First-principles data

Formula & Space group & System & Theory & Remark & V/N [Å³ per atom] & experiment \\
\hline
KTlI2 & R-3m & at 2 GPa & r2SCAN & - & 39.9 & - \\
hexagonal V$_4$GaC$_2$As & P-6m2 & - & PET-OMat-S (machine-learned potential) & - & 12.0 & - \\
hexagonal Co$_4$PtNi & P-6m2 & - & HSE06 & - & 12.9 & - \\
monoclinic C$_{28}$H$_{32}$CdO$_9$ & C2 & - & rVV10 & doubtful: the cell isn't fully relaxed & 9.2 & volume = 9.73 Å³/atom (295 K, diffraction) \\
Mg2ZnAl & Amm2 & - & PET-OMat-S (machine-learned potential) & - & 18.9 & - \\
tetragonal Ba$_2$FeF$_6$ & I4/mmm & - & r2SCAN & - & 15.2 & - \\
zinc metagermanate ilmenite & - & (11-20) plane strained biaxially by -0.75% & PET-MAD-S 1.6 (machine-learned potential) & - & 9.8 & - \\
cubic Zr$_4$Au$_4$AlGa$_3$ & P-43m & under uniaxial strain of +2% in the [001] direction & r2SCAN & - & 20.7 & - \\
rhombohedral Ac$_2$SH$_4$ & R-3m & - & SevenNet-0 (machine-learned potential) & - & 16.9 & - \\
monoclinic Au$_3$Cu$_7$ & C2/m & - & PET-OMAD-S (machine-learned potential) & - & 13.1 & - \\
monoclinic CCl$_3$F$_3$Si & C2/m & under uniaxial strain of +0.8% in the [100] direction & r²SCAN+D3(BJ)-ATM & - & 21.0 & unstrained CCl3F3Si (C2/m): volume = 21.24 Å³/atom (diffraction) \\
triclinic C$_{24}$H$_{12}$B$_2$N$_4$S$_4$ & P-1 & pressurized to 1 GPa & r²SCAN+D3(BJ) & - & 11.3 & C24H12B2N4S4 (P-1) at ambient pressure: volume = 12.53 Å³/atom (173 K, diffraction) \\
orthorhombic Ru$_3$In$_2$B$_2$ & Cmmm & - & PBEsol & - & 12.9 & - \\
Cd3ZnSe3Te & Pm & - & Stillinger-Weber (force field) & - & 27.9 & - \\
tetragonal SnTe$_2$ (tin ditelluride) & I4/mcm & - & r2SCAN & - & 32.0 & - \\
YIrGe2 & Cmcm & at 6 GPa & r2SCAN & - & 18.5 & - \\
monoclinic Hg$_2$Tl$_4$SeS & P2/m & - & SG4 & - & 28.1 & - \\
BaAg2Ga3 & P6/mmm & - & SevenNet-l3i5 (machine-learned potential) & - & 22.5 & - \\
Au4Ag2Cd3 & C2/m & -0.8% biaxial strain in the (010) plane & r2SCAN & - & 18.6 & - \\
SrAl2PbO6 & R32 & - & LDA & - & 10.3 & - \\
cubic Os$_2$CoGe & F-43m & - & PBEsol & - & 13.4 & - \\
1T-palladium diselenide & P-3m1 & - & optPBE-vdW & - & 20.9 & PdSe2 (Pbca): volume = 21.20 Å³/atom (diffraction) \\
monoclinic Ba$_4$Sn$_2$Bi$_5$ & P2/m & - & PBEsol & - & 36.5 & - \\
pyrochlore calcium pyrotantalate & - & under uniaxial strain of -0.5% in the [110] direction & HSE06 & - & 12.9 & unstrained Ca2Ta2O7 (Fd-3m): volume = 12.67 Å³/atom (diffraction) \\